GaSe (P-6m2), sheet, 4 layers by PBE+D3 => E_vac − E_CBM 4.16 eV; vs measured: GaSe (phase not stated): electron affinity 3.35 eV
SiO2, (110) film, about 12 Å thick by GGA-PBEsol => cell length a 2.683 angstrom, b lattice parameter 5.931 angstrom, average nearest-neighbor distance 1.733 angstrom, thickness d from the bottommost to the topmost atom 11.35 angstrom
O8 Sn3 Zr1 (Fmm2, orthorhombic) by SevenNet-l3i5 (machine-learned potential) => atomic volume 31.2 Å^3/atom
Cu2CdSnTe4 (I-42m), neutral Cu vacancy, 32-atom cell, from the pure elements by WC => ΔEf 0.00 eV
BaTiO3 (Amm2), neutral F interstitial, 30-atom cell, from the pure elements by GGA-PBE => ΔEf 0.84 eV
zirconium disulphide (ZrS2) (P21/c, monoclinic), (001) surface plane, film 12.4 angstroms in thickness by r²SCAN => ionization potential (IP) 5.64 eV; vs measured: ZrS2 (P-3m1): ionisation energy 6.9 eV (single crystal, (001) face, photoemission threshold)
(100) Ga1 S2 Se1 Ti2 surface (C2, monoclinic), film 3.5 angstroms in thickness by GGA-PBE (remark: doubtful: it includes the strain energy of another functional's geometry) => specific surface energy 0.50 J/m^2
ordered Mg0.2Zn0.8O (Cm, monoclinic) by GGA-PBEsol => conduction-band effective mass 0.18 m₀
(110) Cu1 Ru1 Ti1 W1 surface (P4mm, tetragonal), film 8.8 angstroms in thickness by GGA-PBEsol => average nearest-neighbor distance 2.526 angstrom, film thickness measured between the outermost atomic centers 7.415 angstrom, min. internuclear distance 2.481 angstrom
N6 Nb1 Ta2 V3 (P31m, trigonal) by vdW-DF-cx (remark: doubtful: it includes the strain energy of another functional's geometry) => mixing enthalpy with respect to P3m1 NbVN2 and P3m1 TaVN2 -0.017 meV per atom
Fe1 Ni4 Pt1 (P3m1, trigonal) by SevenNet-0 (machine-learned potential) => elastic stiffness c44 56.26 GPa
B2 Cr1 Nb2 (P4/mbm, tetragonal), Va_{Nb}[0], pure-element reservoirs, 30-atom supercell by GGA-PBE => ΔEf 5.49 eV
(110) Ag2 Cd1 Li1 surface (Fm-3m, cubic), film 6.9 angstroms in thickness by r²SCAN => workfunction 3.95 eV
(100) As2 Ga3 P1 surface (I-4m2, tetragonal), film 8.0 angstroms in thickness by r2SCAN+rVV10 => E_vac − E_CBM 4.03 eV
GeSi2N4 (Cc), neutral N vacancy (site 2 of 4), 28-atom cell by LAK => net spin magnetisation per cell 1 Bohr magnetons, maximum atom-resolved spin moment 0.163 Bohr magnetons
(11-20) Al1 B1 N1 P1 surface (P3m1, trigonal), film 6.3 angstroms in thickness by r²SCAN => E_vac − E_CBM 3.18 eV
W2Mo2S7Te (P3m1), As substituting for S (site 5 of 7), 1 in 21 by optB88-vdW (remark: doubtful) => net spin magnetisation per cell 0.002 Bohr magnetons, maximum atom-resolved spin moment 0.001 Bohr magnetons
ordered PtS0.5Se1.5 (Pm, monoclinic), two-dimensional (2D) nanosheet, 2 monolayers by optB88-vdW (remark: doubtful) => ionization potential (IP) 5.71 eV
Nb2 O8 Ru1 W1 (P-1, triclinic) by GGA-PBE => volumetric mass density 7.854 g/cm3, average nearest-neighbor distance 2.014 angstrom, cell length a 5.006 angstrom, b lattice parameter 5.019 angstrom, cell parameter along the c axis 5.041 angstrom, W–neighbour distance averaged over the 6 closest atoms 2.004 angstrom
ordered InSe0.5S0.5 (R3m, rhombohedral), two-dimensional (2D) nanosheet, 4 monolayers by r2SCAN+rVV10 (remark: doubtful) => ionization potential (IP) 6.12 eV
ordered Sn0.5Ge0.5Se (Pmc21, orthorhombic), two-dimensional (2D) nanosheet, 2 monolayers by GGA-PBE (remark: doubtful) => E_vac − E_CBM 4.03 eV
indium monoiodide (InI), thin (001)-oriented layer, thickness of about 12 Å, with substitution of the outermost In by Au by HSEsol => calculated Eg 1.67 eV
(10-10) Ag1 Co1 surface (R-3m, rhombohedral), film 5.4 angstroms in thickness by GGA-PBEsol => specific surface energy 1.40 J/m^2
MoCr2Si6 (C222), V substituting for Mo, 1 in 4 by GGA-PBE => energy of substitution -0.18 eV
(11-20) S1 Se2 Y2 surface (P-6m2, hexagonal), film 6.6 angstroms in thickness by GGA-PBE => E_vac − E_CBM 3.38 eV
(010) Co1 Fe2 Ni1 surface (Cm, monoclinic), film 6.3 angstroms in thickness by r2SCAN+rVV10 => average DOS within approximately ±0.2 eV of the Fermi level 0.714 states/eV per atom, spin polarisation of the electronic states near the Fermi level -64.81 %, maximum atom-resolved spin moment 3.150 Bohr magnetons
(010) Al3 As4 In2 P1 surface (Imm2, orthorhombic), film 6.2 angstroms in thickness by GGA-PBE (remark: doubtful: it includes the strain energy of another functional's geometry) => specific surface energy 0.71 J/m^2
C10 Ge1 Si8 Sn1 (Pm, monoclinic) by PET-MAD-S 1.6+D3(BJ) (machine-learned potential) => formation energy -0.12 eV per atom
Al1 Ga10 P12 Sb1 (P1, triclinic) by GFN1-xTB (tight binding) => bulk modulus B0 63 GPa
PdTe2 (P-3m1), (10-10) surface, 10.5 Å film by MACE-MPA-0 (machine-learned potential) => specific surface energy 0.27 J/m^2
Hf2 S6 Zr1, two-dimensional (2D) nanosheet by GGA-PBEsol => E_vac − E_CBM 5.26 eV
Hf1 Li8 O6 (R-3, rhombohedral), N_{O}, 16.7% N substitution by r²SCAN => net spin magnetisation per cell 1 Bohr magnetons, maximum atom-resolved spin moment 0.546 Bohr magnetons